[PBEsol] Co3Fe (space group No. 15), (001) surface, 8.1 Å film: magnetic moment per atom = 1.85 μB/atom
[PBE] TiSSe (space group P3m1), sheet, 4 layers: computed VBM–CBM gap = 0.00 eV
[LDA] ZnZrO3 (space group R3c), In substituting for Zn, 1 in 8 (remark: doubtful): net spin magnetization integrated over the cell = 0.481 μ_B, largest local magnetic moment (spin contribution) = 0.169 μ_B
[PBEsol] NiBe4Si (space group No. 216), Zn_Be, 1 in 16 (remark: doubtful): mean density of states in a window of roughly ±0.4 eV centred on EF = 0.262 states/eV per atom
[LDA] NbTiCN (space group No. 156), W_Ti, 1 in 9: cell length a = 2.983 Å, lattice parameter c = 5.212 Å, average of the 6 shortest interatomic distances from the doping site = 2.126 Å, atomic volume change ΔΩ/Ω0 = 0.148 %
[LDA (VWN)] Cu2As (space group No. 129), (001) surface, 11.9 Å film: mean density of states in a window of roughly ±0.2 eV centred on EF = 0.423 states/eV per atom
[LDA] MoSSe (space group No. 187), Se_S⁰, 24-atom cell: computed largest spacing between adjacent energy levels near the Fermi level = 0.641 eV, computed energy gap between occupied and unoccupied states = 0.641 eV; vs experiment: MoSSe (P3m1): optical gap = 1.78 eV (film, 1 layer, 0 K, photoluminescence of the neutral exciton)
[PBE] ZrN (space group No. 139), H_i⁰, under -3% of biaxial strain in the (001) plane, 32-atom cell: mean density of states in a window of roughly ±0.4 eV centred on EF = 0.297 states/eV per atom
[HSE06@PBE] griceite (LiF), (110) surface, 12.9 Å film: electron affinity = 0.91 eV; vs experiment: LiF (Fm-3m): electron affinity = 1 eV (nanostructure, 15 nm nanocrystalline film on Si(001), not epitaxial, (e)
[RPBE] ζ-Fe2N-type W2C, (010) surface, 6.0 Å film (remark: doubtful: it includes the strain energy of another functional's geometry): surface formation energy = 3.16 J m⁻²
[r2SCAN] scrutinyite-type SnO2, (001) surface, 10.6 Å film: VBM depth below vacuum = 7.64 eV; vs experiment: SnO2 (P42/mnm): ionisation energy = 8.6 eV
[MACE-MPA-0 (machine-learned potential)] B4Ge (space group No. 8): cell volume per atom = 9.8 Å3/atom
[r²SCAN+rVV10] CoThSi3 (space group No. 107), (100) surface, 6.2 Å film: surface formation energy = 1.64 J m⁻²
[PBE] Ca5Ba (space group No. 12): mean density of states in a window of roughly ±0.2 eV centred on EF = 1.290 states/eV per atom, G_VRH = 7.30 GPa, VRH-averaged elastic modulus E = 18.85 GPa, ν (Hill average) = 0.290, aggregate compressional wave velocity VP = 3.462 km/s, polycrystalline shear wave velocity = 1.881 km/s
[revPBE] ZrCo2Si2 (space group No. 139), (100) surface, 5.6 Å film: surface formation energy = 2.53 J m⁻²
[HSE06@PBE] beta-Si3N4 (space group No. 176), (0001) surface, 5.9 Å film: VBM depth below vacuum = 7.01 eV
[rev-vdW-DF2] SnPtS2Se2 (space group P3m1), P substituting for Se (site 1 of 2), 1 in 8 (remark: doubtful: the moment doesn't fit the electron count, so bands are partly filled on this k-mesh): net spin magnetization integrated over the cell = 0.776 μ_B, largest local magnetic moment (spin contribution) = 0.089 μ_B
[PBEsol] ZnSiO3 (space group No. 72): cell length a = 9.373 Å, b = 10.92 Å, lattice parameter c = 5.497 Å
[rVV10] WSeTe (space group No. 164): cell length a = 3.473 Å, lattice parameter c = 13.75 Å, mass per unit volume = 9.030 g/cm3, mean NN distance = 2.646 Å, mean interlayer distance = 6.874 Å
[PBE] VTaC2 (space group No. 166), (10-10) surface, 5.3 Å film: mean density of states in a window of roughly ±0.2 eV centred on EF = 0.491 states/eV per atom
[PBE] HInO2 (space group No. 31), P_O (4-fold site), 1 in 16 (remark: doubtful): ⟨dNN⟩ at the dopant site = 1.953 Å
[PBE] InGaSSe, Zn substituting for In in a sheet, 1 in 9: computed largest spacing between adjacent energy levels near the Fermi level = 1.531 eV, computed energy gap between occupied and unoccupied states = 0.000 eV
[PET-OMAD-S (machine-learned potential)] AuLiF6 (space group No. 148): cell volume per atom = 12.8 Å3/atom
[PBE] VNbTa2N4 (space group No. 38): mixing enthalpy with respect to Amm2 TaNbN2 and Amm2 TaVN2 = 12.21 meV per atom
[LDA] Al3In3AuCuCo2 (space group No. 6) (remark: doubtful: it includes the strain energy of another functional's geometry): heat of formation = -0.19 eV atom⁻¹
[r2SCAN] ZnO (space group P42/mnm), N substituting for O, 1 in 16: net spin magnetization integrated over the cell = 1 μ_B, largest local magnetic moment (spin contribution) = 0.362 μ_B
[PBE] Al3P2As (space group No. 44), (010) surface, 5.9 Å film: VBM depth below vacuum = 5.35 eV
[WC] ordered Cd0.25Hg0.75Te (space group No. 25), Al_Hg (site 1 of 4), 1 in 12 (remark: doubtful: it includes the strain energy of another functional's geometry): ΔE_sub = -0.20 eV
[PBE0@PBE] ordered SnS1.5Se0.5 (space group No. 26), 2D slab, 2 layers: computed VBM–CBM gap = 2.26 eV
[PET-OMat-S (machine-learned potential)] TaWS2Se2 (space group No. 187), V_Se⁰, 24-atom cell, from the pure elements (remark: doubtful: it includes the strain energy of another functional's geometry): formation enthalpy = 2.13 eV
[PET-OMat-S (machine-learned potential)] NiTh (space group No. 62) (remark: without LO-TO splitting): top zone-centre optical mode = 166 1/cm
[PBE] rosiaite-type PbSb2O6, (11-20) surface, 10.8 Å film: electron affinity = 4.89 eV